Computed values

PBEsol gives L12 Pd3Sc (No. 221) a volume per atom of 15.3 Å³ per atom. As measured, Pd3Sc (Pm-3m) has a volume of 15.50 Å³/atom (diffraction). PBEsol gives AlCu3 (No. 223) a volume per atom of 12.1 Å³ per atom.